{"compound": "ZrGeSb", "space_group": "P4/nmm", "system": "on the lattice of TiGeSb", "method": "r2SCAN meta-GGA", "resistivity times mean free path, ρλ (along c) [10⁻¹⁶ Ω m²]": 62.22}
{"compound": "NiAl", "space_group": "P-6m2", "system": "on the lattice of TiAl", "method": "DFT (PBEsol)", "net magnetic moment [μB per atom]": 0.0}
{"compound": "HfSiS", "space_group": "P4/nmm", "method": "DFT (PBEsol)", "shear modulus (Hill average) [GPa]": 102.5, "Young's modulus (Hill average) [GPa]": 250.1, "elastic constant C11 [GPa]": 274.9, "elastic constant C12 [GPa]": 91.11, "elastic constant C13 [GPa]": 86.85, "elastic constant C33 [GPa]": 261.5}
{"compound": "NaCl-type CaTe", "method": "DFT (PBEsol)", "longitudinal speed of sound in a polycrystal [km/s]": 4.088, "transverse speed of sound in a polycrystal [km/s]": 2.386, "elastic Debye temperature [K]": 250.2}
{"compound": "WTaCSi", "space_group": "P3m1", "method": "DFT (PBEsol)", "density of states within about 0.2 eV of the Fermi level [states/eV per atom]": 0.592, "mean Fermi velocity [10⁵ m/s]": 3.312, "shear modulus (Hill average) [GPa]": 119.5, "Young's modulus (Hill average) [GPa]": 311.5, "elastic constant C11 [GPa]": 359.9, "elastic constant C12 [GPa]": 215.5}
{"compound": "TaWMoP3", "space_group": "P3m1", "method": "optB86b-vdW", "formation energy [eV per atom]": -0.7}
{"compound": "TiZrVC2", "space_group": "R3m", "system": "keeping the TiTaVC2 lattice", "method": "DFT (PBEsol)", "resistivity from phonons at 300 K (in the basal plane) [μΩ cm]": 20.36, "resistivity from phonons at 300 K (along c) [μΩ cm]": 41.30, "electron-phonon coupling constant λ": 0.383, "electrons' mean free path at 300 K [nm]": 5.336}
{"compound": "hawleyite (CdS)", "system": "uniaxial [111] strain of +3.6%", "method": "GW (G0W0@PBE)", "theoretical band gap [eV]": 1.8, "experimental value": "unstrained CdS (sphalerite, F-43m): band gap = 2.42 eV (298 K)"}
{"compound": "ordered Sc0.5Al0.5N", "space_group": "P4/mmm", "method": "GW (G0W0@PBEsol)", "theoretical band gap [eV]": 1.8}
{"compound": "Li3Sb", "space_group": "Fm-3m", "system": "at 1.5 GPa", "method": "PBE0@PBE", "theoretical band gap [eV]": 1.8, "experimental value": "Li3Sb (β, Fm-3m) at ambient pressure: band gap = 1.25 eV"}
{"compound": "ordered Sc0.5In0.5N", "space_group": "R3m", "method": "PW91", "hole mass (harmonic mean over directions) [m_e]": 0.931}
{"compound": "MgCdS2", "space_group": "P3m1", "method": "RPBE", "theoretical smallest direct gap [eV]": 2.069}
{"compound": "rock-salt ScAs", "method": "DFT (PBEsol)", "density of states within about 0.2 eV of the Fermi level [states/eV per atom]": 0.136, "Drude plasma energy (mean over directions) [eV]": 3.136, "resistivity times mean free path, ρλ (mean over directions) [10⁻¹⁶ Ω m²]": 37.01}
{"compound": "Al", "space_group": "Fm-3m", "method": "PBE+D4", "volume [Å³ per atom]": 16, "experimental value": "volume = 16.41 Å³/atom (diffraction)"}
{"compound": "2H-LiNbS2", "space_group": "P63/mmc", "system": "at 12 GPa", "method": "DFT (PBEsol)", "remark": "without LO-TO splitting", "highest zone-center phonon frequency [cm⁻¹]": 549}
{"compound": "hexagonal ReB2", "space_group": "P63/mmc", "system": "+1% uniaxial deformation along [0001], cell otherwise fixed", "method": "DFT (PBEsol)", "resistivity from phonons at 300 K (in the basal plane) [μΩ cm]": 12.67, "resistivity from phonons at 300 K (along c) [μΩ cm]": 2.985, "electron-phonon coupling constant λ": 0.226, "electrons' mean free path at 300 K [nm]": 17.19}